DFT results

wurtzite MgSe by DFT-PBE → mean atomic volume 26.9 Å3/atom
Li2SbVO6 (R-3, rhombohedral) by PET-MAD-S 1.6 (machine-learned potential) → mean atomic volume 9.7 Å3/atom
ordered Sn0.25Ge0.375Si0.375 (Pm, monoclinic), +2.4% biaxial strain in the (001) plane by DFT-r2SCAN → mean atomic volume 25.5 Å3/atom
Si7C (P-43m, cubic), +1.6% biaxial strain in the (111) plane by DFT-PBEsol → mean atomic volume 17.6 Å3/atom
W3TiS4Te4 (Pm) by PBE+D3(BJ) → mean atomic volume 21.3 Å3/atom
rhombohedral GeSe by DFT (LDA) → mean atomic volume 21.4 Å3/atom [experimental value: GeSe (Pnma): volume = 22.57 Å³/atom (diffraction)]
wurtzite AlN (P63mc) by DFT (LDA) → mean atomic volume 10.2 Å3/atom [experimental value: volume = 10.43 Å³/atom (diffraction)]
TiSiN (I4_1md, tetragonal), +1.6% biaxial strain in the (001) plane by DFT-PBE → mean atomic volume 11.6 Å3/atom
B2 PdCu (Pm-3m, cubic) by AM05 → mean atomic volume 13.0 Å3/atom [experimental value: volume = 13.34 Å³/atom (diffraction)]
ordered Ge0.25Si0.75O2 (P3, trigonal) by rigid-ion Morse (force field) → mean atomic volume 17.6 Å3/atom
ordered In0.25Ga0.75Se (P3m1, trigonal), +1.2% uniaxial strain along [11-20] by PBE+D3(BJ) → mean atomic volume 25.7 Å3/atom
ordered InP0.5As0.5 (P-4m2, tetragonal), -2% biaxial strain in the (100) plane by PET-OMat-S (machine-learned potential) → mean atomic volume 27.3 Å3/atom
VRu2O6 (C2/c, monoclinic) by PBE+U → mean atomic volume 10.8 Å3/atom
zinc-blende ZnSe (F-43m) by WC → mean atomic volume 22.3 Å3/atom [experimental value: volume = 22.55 Å³/atom (diffraction)]
ordered GeS0.5Te0.5 (Cm, monoclinic), +2% biaxial strain in the (001) plane by DFT-r2SCAN → mean atomic volume 25.3 Å3/atom
bct C (I4/mmm) by DFT-r2SCAN → mean atomic volume 6.0 Å3/atom [experimental value: C (Fd-3m): volume = 5.67 Å³/atom (313 K, diffraction)]
Mg2AsCl (P3m1, trigonal), -1.2% biaxial strain in the (0001) plane by MACE-MPA-0+D3(BJ) (machine-learned potential) → mean atomic volume 22.4 Å3/atom
SrSnO3 (Imma) by SevenNet-l3i5 (machine-learned potential) → mean atomic volume 13.8 Å3/atom [experimental value: SrSnO3 (Pnma): volume = 13.07 Å³/atom (diffraction)]
MgCdZnTe3 (P3m1, trigonal) by SevenNet-l3i5 (machine-learned potential) → mean atomic volume 33.5 Å3/atom
Mn2NiS2Se (P3m1), -2% biaxial strain in the (11-20) plane by PET-OMat-S (machine-learned potential) → mean atomic volume 15.1 Å3/atom
Zr2Fe2AsI (R3m, rhombohedral), at 5 GPa by DFT-PBE → mean atomic volume 17.3 Å3/atom
AuCu3-type MgPd3 by PET-OMat-S (machine-learned potential) → mean atomic volume 15.6 Å3/atom
SrPbTiSnO6 (Pmm2, orthorhombic), +1.5% biaxial strain in the (001) plane by DFT (LDA) → mean atomic volume 12.7 Å3/atom
GaBNP (P3m1), at 15 GPa by MACE-MPA-0 (machine-learned potential) → mean atomic volume 10.8 Å3/atom